Simulation summary

Q: What does r²SCAN give for Cl8Gd4H3Li (space group Pm)?
A: The atomic volume is 20.8 Å³ per atom.

Task: estimate the r²SCAN+rVV10 result for KInSn4S10 (potassium indium tin sulfide) (space group C2/m).
Answer: formation energy per atom -0.69 eV/atom

Task: estimate the r²SCAN result for the V-Ni-Ga compound V4NiGa3 (space group P-4m2).
Answer: atomic volume 13.6 Å³ per atom

Q: What does r²SCAN+U give for FeGaMgNiO5 (space group Cm)?
A: The atomic volume is 10.4 Å³ per atom.

Task: estimate the r²SCAN+rVV10 result for ORhSe (space group Iba2).
Answer: atomic volume 14.4 Å³ per atom

Experiment gives TiO2 (P42/mnm) a volume of 10.41 Å³/atom (diffraction).
Q: What does r²SCAN+U give for titanium(IV) oxide (space group P-31m)?
A: The atomic volume is 10.2 Å³ per atom.

Q: What does r²SCAN give for the (110) surface of Na7LiCa8As8 (sodium lithium calcium arsenide) (space group F-43m)?
A: The surface energy σ is 0.58 J/m2.

Task: estimate the r²SCAN+rVV10 result for MgZn2Be2Te5 (magnesium zinc beryllium telluride) (space group P1).
Answer: magnetic moment per atom 0.00 μ_B/atom